First-principles data

## hexagonal Ce$_3$Al
PBE+D3 results
cell volume per atom: 24 Å^3/atom
expt.: volume 29.27 Å³/atom (diffraction)

## MnGeO$_3$ (manganese metagermanate) in Pbca, #61
hybrid DFT (HSE06) results
theoretical electronic band gap: 2.8 eV

## orthorhombic perovskite sodium manganese trifluoride
BLYP results
bulk elastic modulus: 58 GPa

## YFe3 in R-3m
revTPSS results
cell volume per atom: 15 Å^3/atom

## NaAl$_{11}$O$_{17}$ (sodium beta-alumina) in P6$_3$/mmc, #194
r²SCAN+rVV10 results
lattice parameter a: 5.587 Å
unit-cell parameter c: 22.535 Å
expt.: a = 5.594, c = 22.53 Å (β-alumina, Na2O-rich, 6.2-6.8% Na2O)

## Ba2GdInTe5 in Cmc21
DFT-PBE results
remark: in its own antiferromagnetic order
total magnetic moment per atom: 0.0 Bohr magnetons per atom

## rocksalt barium telluride
DFT (r2SCAN) results
enthalpy of formation: -2.1 eV per atom
expt.: formation enthalpy -269.6 kJ/mol, or -1.397 eV/atom

## Sc2Al in P63/mmc
AM05 results
total magnetic moment per atom: 0.0 Bohr magnetons per atom